* ordered AlP₀.₇₅As₀.₂₅ (P-4m2), Si_Al (next to 4 P), 1 in 16: DFT (r2SCAN) unit-cell parameter a 3.917 Å, lattice constant c 10.91 Å, mean dopant-site bond length (CN = 4) 2.302 Å, relative change in mean atomic volume -0.883 %
* CsMnAs (P4/nmm), Sb substituting for Mn, 1 in 8: DFT (PBEsol) (remark: doubtful: the cell's symmetry or starting geometry may have kept it from a lower structure) unit-cell parameter a 4.167 Å, lattice constant c 12.36 Å, relative change in mean atomic volume 3.163 %
* Cu2ZnGeTe4 (I-4), Hf substituting for Cu (site 2 of 2), 1 in 8: DFT (r2SCAN) unit-cell parameter a 6.105 Å, lattice constant c 12.15 Å, mean dopant-site bond length (CN = 4) 2.725 Å, relative change in mean atomic volume 4.128 %
* Nb₄W₃ (Cm): DFT (r2SCAN) unit-cell parameter a 10.27 Å, lattice parameter b 3.221 Å, lattice constant c 7.247 Å, crystallographic density Dx 12.91 g/cm3, average distance from each atom to its closest neighbor 2.768 Å, ∠(a, c) of the conventional cell 97.93 degrees
* Ta₂Co (I4/mcm), Mo_Co, 1 in 8: DFT (r2SCAN) unit-cell parameter a 6.124 Å, lattice constant c 5.011 Å, mean dopant-site bond length (CN = 10) 2.666 Å, relative change in mean atomic volume 2.402 %
* MnFeNiGa (F-43m): DFT (PBEsol) unit-cell parameter a 5.666 Å, crystallographic density Dx 8.736 g/cm3, average distance from each atom to its closest neighbor 2.453 Å, shortest interatomic contact 2.453 Å; vs experiment: a = 5.799 Å (powder X-ray diffraction)
* Hf₅BN₄ (I4/m), C_N, 1 in 12: DFT (r2SCAN) unit-cell parameter a 7.274 Å, lattice constant c 4.574 Å, mean dopant-site bond length (CN = 6) 2.280 Å, relative change in mean atomic volume 0.524 %
* InGaNAs (Cm), C substituting for N (next to 1 Ga and 3 In), 1 in 8: DFT (r2SCAN) unit-cell parameter a 13.88 Å, lattice parameter b 3.679 Å, lattice constant c 6.625 Å, mean dopant-site bond length (CN = 4) 2.142 Å, relative change in mean atomic volume 0.171 %
* Fe₃Al₂Si₃ (P-1), Sn_Si (11-fold site), 8.33% Sn: hybrid DFT (HSE06) unit-cell parameter a 4.579 Å, lattice parameter b 6.287 Å, lattice constant c 7.438 Å, mean dopant-site bond length (CN = 11) 2.613 Å, relative change in mean atomic volume 2.882 %
* W₂MoAl₈ (C2/m), In_Al (next to 7 Al and 5 W), 1 in 24: DFT (r2SCAN) unit-cell parameter a 9.169 Å, lattice parameter b 3.671 Å, lattice constant c 10.06 Å, mean dopant-site bond length (CN = 12) 2.867 Å, relative change in mean atomic volume 1.391 %
* MgW₂O₆ (Pmn2₁): DFT (r2SCAN) unit-cell parameter a 7.453 Å, lattice parameter b 5.384 Å, lattice constant c 5.151 Å
* La₂SiO₅ (P2₁/c), Ba_La (7-fold site), 1 in 8: hybrid DFT (HSE06) unit-cell parameter a 9.334 Å, lattice parameter b 7.874 Å, lattice constant c 6.991 Å, mean dopant-site bond length (CN = 7) 2.689 Å, relative change in mean atomic volume 2.632 %
* In₆AlP₅Sb₂ (R3m), S_P (site 2 of 5), 20% S: DFT (r2SCAN) unit-cell parameter a 4.318 Å, lattice constant c 72.16 Å, mean dopant-site bond length (CN = 4) 2.545 Å, relative change in mean atomic volume 0.975 %
* ZnV₂O₄ (I4₁/amd), Ni_V, 1 in 8: DFT (r2SCAN) (remark: not the ground state) unit-cell parameter a 5.914 Å, lattice constant c 8.375 Å, mean dopant-site bond length (CN = 6) 2.057 Å
* ordered Ti₂CS₀.₅Se₀.₅ (P-6m2), F_S, 1 in 4: DFT (r2SCAN) unit-cell parameter a 3.226 Å, lattice constant c 11.40 Å, mean dopant-site bond length (CN = 6) 2.540 Å, relative change in mean atomic volume -0.712 %
* BaSrTiS4 (P21/m), Bi substituting for Sr, 1 in 4: DFT (r2SCAN) unit-cell parameter a 6.813 Å, lattice parameter b 6.854 Å, lattice constant c 8.754 Å, mean dopant-site bond length (CN = 6) 3.101 Å, relative change in mean atomic volume 0.880 %
* BiIn₃Te₆, 2D sheet: DFT (r2SCAN) unit-cell parameter a 4.261 Å, lattice parameter b 12.77 Å, vertical height h between the lowest and highest atoms 10.89 Å
* Ni3AgCu2Sn2 (P-4m2), Pt substituting for Ag, 1 in 4: DFT (r2SCAN) unit-cell parameter a 3.921 Å, lattice constant c 7.219 Å, mean dopant-site bond length (CN = 12) 2.740 Å, relative change in mean atomic volume -0.641 %
* SrMg₂Al₂N₄ (Cm): hybrid DFT (HSE06) unit-cell parameter a 11.62 Å, lattice parameter b 3.311 Å, lattice constant c 8.157 Å, crystallographic density Dx 3.704 g/cm3, average distance from each atom to its closest neighbor 2.011 Å, average bond length from Sr to its 6 closest atoms 2.770 Å
* Ba₂RhAgN (P4/mmm), O_N, 1 in 6: DFT (r2SCAN) unit-cell parameter a 5.742 Å, lattice constant c 3.829 Å, mean dopant-site bond length (CN = 2) 2.041 Å, relative change in mean atomic volume -0.294 %
* Ti₂GaC MAX phase (P6₃/mmc), Ir_Ga, 1 in 8: DFT (r2SCAN) unit-cell parameter a 3.059 Å, lattice constant c 13.30 Å, mean dopant-site bond length (CN = 12) 2.905 Å, relative change in mean atomic volume -1.023 %
* hcp Ag (P6₃/mmc), Nb_Ag, 6.25% Nb: DFT (r2SCAN) unit-cell parameter a 2.891 Å, lattice constant c 4.796 Å, mean dopant-site bond length (CN = 12) 2.897 Å
* BaB₂VO₆ (R-3), Al_B, 1 in 8: DFT (r2SCAN) unit-cell parameter a 4.947 Å, lattice constant c 17.32 Å, mean dopant-site bond length (CN = 3) 1.816 Å, relative change in mean atomic volume 3.817 %
* InAl₅P₄Sb₂ (P1), Si_P (site 2 of 4), 1 in 12: DFT (r2SCAN) unit-cell parameter a 4.005 Å, lattice parameter b 8.212 Å, lattice constant c 9.242 Å, mean dopant-site bond length (CN = 4) 2.447 Å, relative change in mean atomic volume 0.422 %